Within DFT-r2SCAN, orthorhombic SrIrPdAl₅ (Imm2, No. 44) is found to have a volume of 18.9 Å³ per atom.

triclinic Na₅Bi(P₂O₇)₂ (P-1, No. 2) was studied in DFT-r2SCAN, where its volume equals 12.6 Å³ per atom. When it is measured, the volume is 12.68 Å³/atom (diffraction).

Within DFT-r2SCAN, orthorhombic ScZnIn₂ (Ama2, No. 40) is found to have a volume of 20.6 Å³ per atom.

Within DFT-r2SCAN, rhombohedral RbPd₂S₃ (R-3m, No. 166) is found to have a volume of 24.1 Å³ per atom.